Calculated properties

Crystal; Symmetry; Case; Method; Remark; Result; experiment
BaSrZnS3; Pnma, No. 62; -; PBEsol ΔSCF, scaled to measurement; -; predicted lowest Ce³⁺ 4f → 5d excitation energy 3.09 eV; -
La3Ni2B2N3; I4/mmm, No. 139; -; r2SCAN, quasi-harmonic to first order; -; "αV/3 at room temperature (r2SCAN) 10.0 10⁻⁶/K; r2SCAN average linear TEC in the range 300–1000 K 11.1 10⁻⁶/K; thermodynamic Gruneisen parameter γth at room temperature from the r2SCAN meta-GGA 1.81; thermal pressure coefficient αK_T at room temperature calculated with r²SCAN 4.43 MPa/K"; -
cinnabar (HgS); P3221; interstitial H; the study of a defect (r2SCAN+rVV10, against HSE06's band edges); -; "formation energy of the defect with the Fermi level at mid-gap, under growth conditions that favour it 1.03 eV; formation energy of H_i⁺ at the VBM -0.07 eV"; -
copper germanium sulfide; Imm2, No. 44; -; r2SCAN; -; "calculated density 4.47 g/cm^3; energy above the convex hull of competing phases 11 meV per atom; atomisation energy per atom 3.83 eV per atom; N(EF) 0.04 per eV per atom"; Cu2GeS3 (low-temperature): density = 4.46 g/cm³
InGaAl2O6; C2/m, No. 12; (100) facet; band alignment in G0W0 (on r2SCAN's bands); -; "IP (G0W0, most stable surface) 8.50 eV; one-shot GW electron affinity at the most stable facet 3.31 eV"; -
In3AlO6; Ia-3; -; r2SCAN; -; "shear modulus μ 79 GPa; Young's modulus (Y) 208 GPa"; -
Sb8Te3; R-3m, No. 166; -; r2SCAN+rVV10; -; B0 36 GPa; -
Ca3PtSb2; Pnma; -; the study of doping limits (r2SCAN+rVV10, against HSE06's band edges); -; "n-type Fermi-level limit below EC -0.67 eV; p-type doping limit above the VBM -0.72 eV; min(n-type doping limit below CBM, p-type doping limit above VBM) -0.72 eV"; -
ordered Hf0.8Zr0.2N; I4/m, No. 87; -; RPBE; -; DFT (RPBE) adsorption energy for N* 0.31 eV; -
Ti2Mn3Ge; P63/mmc, No. 194; (11-22) facet; r2SCAN; -; E_surf 1.77 J/m²; -
Zn2Sn2SbP3; C2, No. 5; -; r2SCAN; -; magnetization M 0.00 μ_B/atom; -
Hf3Te2; I4/mmm, No. 139; -; vdW-DF3-opt2; -; calculated E_gap 0.00 eV; -
Mo3Pd13; Amm2, No. 38; interstitial carbon (C(i)); r2SCAN; -; "binding energy of an extra carbon atom to the host lattice -0.44 eV; volume change on inserting one C atom 7.9 Å3; net cell magnetic moment change ΔM for one added C atom 0.00 μB"; -
TbMgGa3; Cmcm, No. 63; (131) facet; r2SCAN; -; E_surf 1.00 J/m²; -
Ca2Pt2Ge; C2/c, No. 15; -; r2SCAN; -; B0 85 GPa; -
Ca2CoSi2O7; P-421m, No. 113; -; HSE06; -; "maximum local magnetic moment 2.51 μB; saturation magnetization 0.00 T; energy change from FM to the most stable non-FM ordering -3 meV per magnetic atom"; ordered moment = 3.1 μB (for Co, give or take 0.2, at 2 K, by neutron diffraction, on a single crystal)
Sr3Mg2In9; Immm; (031) surface; r2SCAN; -; E_surf 0.66 J/m²; -
Lu2Pt2O7; Fd-3m; -; HSE06; -; volume 11.6 Å³ per atom; -
MnFeGaO4; Imma, No. 74; -; HSE06; -; "calculated minimum vertical gap between the valence and conduction bands 2.07 eV; calculated band gap in the presence of spin-orbit coupling 2.06 eV"; -
FeSi-type RuGe; -; -; r2SCANh; -; "calculated minimum vertical gap between the valence and conduction bands 0.68 eV; calculated band gap in the presence of spin-orbit coupling 0.51 eV; calculated density 10.21 g/cm^3; energy above the convex hull of competing phases -20 meV per atom"; band gap = 0.15 eV (B20 cubic, ceramic, electrical resistivity)
Mg2CuZn; Fm-3m; (110) surface; r2SCAN; on (110), C next to Mg, H to Cu and Mg; "activation barrier Ea for dissociative adsorption of CH4(g) calculated with the r2SCAN functional 1.512 eV; CH4 dissociation barrier relative to the adsorbed molecule at the r2SCAN level 1.64 eV; CH4 dissociation TS energy (r2SCAN) 1.51 eV"; -
ordered Ga0.5Al0.5Sb; P-4m2, No. 115; -; r2SCAN; -; ε∞ (r2SCAN) 12.54; -
Ti2Si; I4/mcm; dilute Mg solute; r2SCAN; -; "solution enthalpy ΔH_sol of magnesium 1.80 eV; heat of solution of magnesium at its solubility limit 1.80 eV; lattice volume change per dissolved magnesium atom 8.2 Å3"; -
LaPt4B; P6/mmm, No. 191; -; r2SCAN; -; B0 192 GPa; -
CaMnGe2O6; C2/c, No. 15; -; r2SCAN+U; -; "maximum local magnetic moment 4.21 μB; saturation magnetization 0.00 T; energy change from FM to the most stable non-FM ordering -8 meV per magnetic atom"; ordered moment = 4.44 μB (for Mn, 1.4 K, neutron powder diffraction)
BaZn2Sn2; I4/mmm, No. 139; (103) facet; r2SCAN; -; ΔE_ads of undissociated CH4 at the r²SCAN level -0.15 eV; -
Pb2La2O7; Fd-3m; (211) surface; r2SCAN; -; E_surf 1.26 J/m²; -
Y11OsF36; P1; -; r2SCAN; -; "maximum local magnetic moment 3.16 μB; saturation magnetization 0.00 T; energy change from FM to the most stable non-FM ordering -1 meV per magnetic atom"; -
Ca7MgNb8F48; P-1, No. 2; -; r2SCAN; -; "calculated density 2.97 g/cm^3; energy above the convex hull of competing phases 31 meV per atom; atomisation energy per atom 5.32 eV per atom"; -
Cd3O2S; Cc, No. 9; -; r2SCAN+rVV10; -; volume 18.5 Å³ per atom; -
Bi7O5F11; C2; -; r2SCAN; -; "shear modulus μ 31 GPa; Young's modulus (Y) 81 GPa"; -
MnP-type nickel monosilicide; -; (011) facet; r2SCAN; -; ΔE_ads of undissociated H2O at the r²SCAN level -0.48 eV; -